First-principles data

an In4GeS3(100) slab in I4/mmm (d_slab = 8.4 Å) was studied in PBEsol, where its specific surface energy equals 0.40 J/m^2. an ordered AgAlS0.5Se1.5(100) slab in C2 (d_slab = 16.3 Å) was studied in TASK, where its calculated smallest direct gap equals 2.842 eV. Within HSE06+SOC, FeRb2I4 in P21 is found to have a calculated HOMO-LUMO gap of 3.271 eV, a maximum atom-resolved spin moment of 3.562 μB and a magnitude of the largest atomic orbital magnetic moment of 0.143 μB. The (100) surface of CaPtSiGe2 in I4mm (8.7 Å film) was studied in r²SCAN, where its specific surface energy equals 0.81 J/m^2. Within r²SCAN, substitutional lead on the tin site (PbSn) in SnZr6Mg in P-6m2 (1/6 substitution) is found to have a cell length a of 6.333 Å, a lattice parameter c of 5.176 Å, a doped-site bond distance d_avg, averaged over the 12 nearest neighbours of 3.175 Å and a relative change in volume per atom of 0.274 %. Experiment gives BiSbSe2Te (alloy, R-3m) a band gap of 0.16 eV (300 K, onset of infrared transmittance). BiSbSe2Te in P-1 was studied in LDA, where its calculated widest gap in the density of states around E_F equals 0.470 eV and its calculated HOMO-LUMO gap equals 0.470 eV. Substitutional cadmium on the aluminum site (CdAl) in Al2B5N7 in Cm (1/6 substitution) was studied in rVV10, where its total spin moment m_s of the cell equals 1 μB and its maximum atom-resolved spin moment equals 0.197 μB. VTi2Se6 in C2/m was studied in rVV10, where its formation energy from the elements equals -0.91 eV/atom. Within HSE06, substitutional arsenic on the sulfur site (AsS) in ordered CdS0.25Te0.75 in Amm2 (1/4 substitution) is found to have a calculated widest gap in the density of states around E_F of 1.048 eV and a calculated HOMO-LUMO gap of 0.000 eV. Within PBEsol, substitutional copper on the nickel site (CuNi) in NiRh7 in Fm-3m (1/4 substitution) is found to have an electronic DOS in a window of about ±0.4 eV centered on the Fermi energy of 1.406 states/eV per atom, a spin polarisation near the Fermi level of -2.98 %, a total spin moment m_s of the cell of 7.02 μB and a maximum atom-resolved spin moment of 0.840 μB. Within PBEsol, substitutional silicon on the nitrogen site (SiN) (site 1 of 7) in AlGa6N7 in R3m (4.76% Si-doped) (remark: doubtful: the moment doesn't fit the electron count, so bands are partly filled on this k-mesh) is found to have a total spin moment m_s of the cell of 0.750 μB and a maximum atom-resolved spin moment of 0.161 μB. Within HSE06, ordered Pb2CdSe2.5Te0.5 in P-3m1 is found to have a calculated band-gap energy of 0.76 eV.